DFT results

Q: What does r2SCAN+D3(BJ) give for carbon subsulfide (C3S2) (Cmce) (at 0.5 gigapascals)?
A: The lowest optical phonon frequency at Γ (imaginary shown as negative) is 29.51 1/cm.

Q: What does r²SCAN give for PbZn3S4 (I-42m)?
A: The hole effective mass (harmonic mean over directions) is 0.996 m₀ and the maximum phonon frequency at Γ (simulation cell) is 309.8 1/cm.

Q: What does HSE03 give for Ga3P2Sb (I-4m2) (+1.6% equibiaxial strain in (001))?
A: The computed band-gap energy is 1.00 eV.
In experiments on Ga3P2Sb (alloy, F-43m), the band gap is 1.65 eV (film).

Q: What does GGA-PBEsol give for LaAgGa2 (R-3m)?
A: The lowest optical phonon frequency at Γ (imaginary shown as negative) is 89.28 1/cm, the phonon-limited basal-plane resistivity at 300 K is 26.39 uOhm cm, the c-axis resistivity due to electron-phonon scattering at 300 K is 42.43 uOhm cm, the λep is 0.463 and the mean free path of electrons at 300 K is 5.689 nm.

Task: estimate the r²SCAN result for AuClCs4I2 (P2/m) (remark: doubtful).
Answer: hole effective mass (harmonic mean over directions) 1.616 m₀

Q: What does WC give for CdHfSc4 (P4/mmm)?
A: The formation energy per atom is -0.07 eV atom⁻¹.

Q: What does GGA-PBEsol give for Cu3Ti (Fm-3m) (remark: without LO-TO splitting)?
A: The maximum zone-center phonon frequency (no LO-TO splitting) is 274 1/cm.

Q: What does LAK give for GeIKO6 (P312) (remark: doubtful)?
A: The hole effective mass (harmonic mean over directions) is 4.956 m₀.

Q: What does HSE give for defect chalcopyrite manganese thiogallate (+3% equibiaxial strain in (001))?
A: The net spin moment is 0.71 μ_B/atom.

Q: What does GGA-PBEsol give for AgAu2In2Sn (P-4m2) (-1.5% equibiaxial strain in (001))?
A: The electronic DOS in a window of about ±0.2 eV centered on the Fermi energy is 0.338 states/eV per atom and the average in-plane normal stress (+ tensile, − compressive) is -0.686 GPa.

Task: estimate the r²SCAN result for InGa4Sb2As3 (R3m) (remark: without LO-TO splitting).
Answer: maximum zone-center phonon frequency (no LO-TO splitting) 255 1/cm

Q: What does HSE give for Au2PtZn (P4/mmm) (remark: without LO-TO splitting)?
A: The maximum zone-center phonon frequency (no LO-TO splitting) is 169 1/cm.

Task: estimate the PBEsol+D3 result for BrCsIK (R3m) (under uniaxial strain of -1% in the [0001] direction).
Answer: average volume per atom 42.4 Å³ per atom

Q: What does LAK give for CuHg (P-6m2)?
A: The formation energy per atom is 0.46 eV atom⁻¹.

Q: What does GGA-PBEsol give for F3HLu4O4 (Pm) (remark: doubtful)?
A: The electron effective mass m* is 1.36 m₀.

Task: estimate the GGA-PBEsol result for C4SiTaV2 (P3m1).
Answer: formation energy per atom 0.08 eV atom⁻¹

Task: estimate the AM05 result for Sc5SbP4 (Immm).
Answer: electronic DOS in a window of about ±0.2 eV centered on the Fermi energy 0.173 states/eV per atom

Task: estimate the GGA-PBEsol result for Al4CuRh (R-3m).
Answer: lowest optical phonon frequency at Γ (imaginary shown as negative) 103.6 1/cm, phonon-limited basal-plane resistivity at 300 K 8.055 uOhm cm, c-axis resistivity due to electron-phonon scattering at 300 K 10.50 uOhm cm, λep 0.357 and mean free path of electrons at 300 K 12.28 nm

Task: estimate the r²SCAN result for AuBa4C2LiO10 (I-42m).
Answer: computed lowest direct bandgap 2.644 eV

Q: What does r²SCAN give for C4Ti2V3 (C2/m) (at 12 gigapascals)?
A: The distance from C to its farthest first-shell neighbor is 2.109 angstrom and the ΔV/V0 is -4.499 %.

Task: estimate the r2SCAN+SOC result for Ag2Hf (P4/nmm) (at 2.5 gigapascals).
Answer: average volume per atom 18.5 Å³ per atom

Task: estimate the r²SCAN result for Ca6Mg2O (Fm-3m).
Answer: formation energy per atom -0.70 eV atom⁻¹

Task: estimate the HISS result for In3Pd2 (P-3m1) (under uniaxial strain of +1% in the [11-20] direction).
Answer: computed band-gap energy 0.00 eV

Q: What does SevenNet-0 (machine-learned potential) give for InPd3 (Pm-3m)?
A: The average volume per atom is 16.6 Å³ per atom.